PBE run on Cu2Ni(001) slab (I4/mmm), film 15.8 angstroms in thickness finished: theoretical band gap = 0.0 eV
LDA run on Ge2SbScTe5 (P3m1), neutral tellurium-on-antimony antisite (Te_Sb), 36-atom host supercell, chemical potentials taken from the elemental phases (remark: doubtful: it includes the strain energy of another functional's geometry) finished: formation energy = 1.1 eV
PBEsol run on O4TaW(100) slab (Cmmm), film 3.5 angstroms in thickness finished: surface energy = 1.4 J/m2
LDA run on ordered SnS0.5Se0.5 (P21/m), 2D sheet, layer count 2 finished: ionization potential = 4.6 eV
PBEsol run on LaSb2 (Cmce) finished: formation energy = -0.9 eV/atom [observed: formation enthalpy -276 kJ/mol (300 K, direct-reaction isoperibol calorimetry)]
r2SCAN run on ordered W0.25Mo0.75N (P-3m1), substitutional niobium impurity at the tungsten site (Nb_W), 1 in every 4 substituted finished: substitution energy = -2.2 eV
PBE0@PBE run on MgO2Sn(010) slab (P21/m), film 7.0 angstroms in thickness finished: electron affinity = 2.2 eV
r2SCAN run on AgAu3In (P3m1), neutral gold vacancy (V_Au) (next to 2 Ag, 6 Au and 3 In), simulation box of 30 atoms finished: mean outward shift of the defect site's first shell of neighbours = -0.158 Å, largest shift of a host atom = 0.371 Å
PBE run on C2Ge2Si3Sn (P3m1) finished: elastic constant C33 = 243.4 GPa, elastic constant C44 = 55.51 GPa
PBEsol run on Ni2Sc2SnTe (R3m) finished: lattice constant a = 4.281 Å, lattice constant c = 20.96 Å, density = 6.792 g/cm³, mean distance to the nearest neighbour = 2.583 Å, shortest distance between two atoms = 2.536 Å
PBEsol run on CdMg2O4Zn (Pmm2), neutral oxygen vacancy (V_O) (site 2 of 4), 32-atom host supercell, chemical potentials taken from the elemental phases finished: formation energy = 5.0 eV
PBEsol run on ClHf2PSe2, 2D sheet (remark: doubtful) finished: work function = 5.1 eV
PBEsol run on MoNiSi(110) slab (F-43m), film 5.9 angstroms in thickness finished: mean distance to the nearest neighbour = 2.353 Å, distance between the film's outermost nuclei = 4.025 Å, shortest distance between two atoms = 2.302 Å
PBE run on ordered Si1.5Ge0.5C(100) slab (I-4m2), film 6.6 angstroms in thickness finished: surface energy = 1.2 J/m2
PBEsol run on ordered CdSe0.5Te0.5 (P3m1) finished: lattice constant a = 4.448 Å, lattice constant c = 7.277 Å
MS2 run on ordered CaBr1.5Cl0.5 (Pm) (remark: doubtful: it includes the strain energy of another functional's geometry) finished: energy of mixing from CaBr2 and CaCl2 in the Pnnm structure = 2.884 meV/atom
PBE run on MgSnN2 (magnesium tin nitride) (R3m), (11-20)-oriented surface, film 6.7 angstroms in thickness (remark: doubtful: it includes the strain energy of another functional's geometry) finished: surface energy = 1.4 J/m2
TPSS run on NaSbO2 (sodium antimonite) (C2/c), (001)-oriented surface, film 8.7 angstroms in thickness finished: theoretical smallest direct gap = 2.169 eV
r2SCAN run on ordered Zr0.5Ti0.5S2(010) slab (P21/m), film 7.3 angstroms in thickness (remark: doubtful: it includes the strain energy of another functional's geometry) finished: surface energy = 0.6 J/m2
PBEsol run on Mo2Nb, thin film exposing the (10-10) face, ≈12-Å-thick layer, film plane {211} in the underlying cubic frame, outermost Mo exchanged for W finished: density of states within about 0.2 eV of the Fermi level = 0.713 states/eV per atom
HSE06 run on GeSSb2Te3 (R3m), 2D sheet, 1-layer-thick film finished: theoretical band gap = 0.6 eV
PBE run on Si2TaTi (Immm), substitutional aluminum impurity at the silicon site (Al_Si), +1% biaxial strain in the (010) plane (indexed on the ordered cell), 1 in 16 finished: density of states within about 0.4 eV of the Fermi level = 0.527 states/eV per atom
r2SCAN run on ordered In0.5Al0.5N (P3m1), neutral indium vacancy (V_In) (site 1 of 3), simulation box of 36 atoms (remark: doubtful) finished: largest spin moment on one atom = 0.538 μB
PBE run on Al4InN6Sc (Cm) finished: volume = 10 Å³/atom